* Ce2Co3P2N2 [I4/mmm]: r2SCAN+rVV10 formation energy -0.98 eV/atom
* Pt2ScInTe5 [P3m1, trigonal]: r2SCAN+rVV10 density 8.32 g/cm³, energy above competing phases 97 meV/atom, cohesive energy 4.16 eV/atom, states at Fermi level 0.25 per eV per atom
* CmTeI [Pmmn, orthorhombic]: r2SCAN+rVV10 shear modulus 13 GPa, Young's modulus 32 GPa
* Cu2TiO4 [P-1, triclinic]: r2SCAN+U+rVV10 largest atomic moment 0.69 μB, magnetisation 0.00 T, lead of parallel spins over the best other order -18 meV per magnetic atom
* NiPd2O5 [P-1, triclinic]: r2SCAN+U+rVV10 formation energy -0.71 eV/atom
* Th2VMn3 [P63/mmc, hexagonal]: r2SCAN+rVV10 volume 19.9 Å³/atom
* InSn3Sb(110) [Imma, orthorhombic]: r2SCAN+rVV10 (remark: perhaps lowered by a distortion) surface energy 0.62 J/m2
* beryllium silicate [I-42d, tetragonal]: derived from diffusion Monte Carlo on cohesion (with LDA's fixed nodes) and from the RPA on formation and cohesion (on r2SCAN's orbitals) shortfall of the RPA's cohesive energy 0.24 eV per atom
* sulphur [R-3, rhombohedral]: r2SCAN+D4 formation energy 0.05 eV/atom; vs experimental value: S (monoclinic β, P21/c): formation enthalpy = 0.3 kJ/mol (relative to rhombic sulfur)
* PdScAlTe5 [P2/m, monoclinic]: r2SCAN+rVV10 formation energy -0.61 eV/atom
* TiMoRe2 [Fm-3m], along: 1 0 0: r2SCAN ideal tensile strength along a cube axis 30.3 GPa, tensile strain at the peak stress 12 %
* zinc silicate [Imma, orthorhombic]: r2SCAN volume 12.0 Å³/atom; vs experimental value: Zn2SiO4 (R-3): volume = 12.42 Å³/atom (diffraction)
* ScPS4 [C2/m]: r2SCAN+rVV10 net magnetic moment 0.00 μB/atom
* Ni3ScO6 [R-3]: r2SCAN (remark: the magnetic order is undecided) largest atomic moment 0.85 μB, magnetisation 0.00 T, lead of parallel spins over the best other order 0.0 meV per magnetic atom
* CaAg3VO4 [P-1, triclinic], NSP calculation: r2SCAN+U formation energy -1.80 eV/atom
* TiCrMnC [P4/mmm, tetragonal]: r2SCAN volume 12.0 Å³/atom
* VSCl(102) [P21/m, monoclinic]: r2SCAN+rVV10 surface energy 0.26 J/m2
* SrCaAu2As2 [P-6m2], (0001) surface: r2SCAN+rVV10 surface energy 1.07 J/m2
* BaWC2 [P1, triclinic]: r2SCAN+rVV10 (remark: the magnetic order is undecided) largest atomic moment 0.12 μB, magnetisation 0.00 T, size of the spin polarisation at Fermi level 12 %
* IrAg [P4/nmm, tetragonal]: r2SCAN density 16.00 g/cm³, energy above competing phases 31 meV/atom, cohesive energy 4.97 eV/atom, states at Fermi level 0.58 per eV per atom
* Bi2WTe5 [P3]: r2SCAN+rVV10 volume 32.3 Å³/atom
* barium iodide [Fm-3m, cubic]: HSE06 theoretical band gap 4.51 eV
* Ta7C [P-1, triclinic]: r2SCAN volume 16.6 Å³/atom
* TiTa15Fe32Al16 [Im-3m, cubic]: r2SCAN net magnetic moment 0.00 μB/atom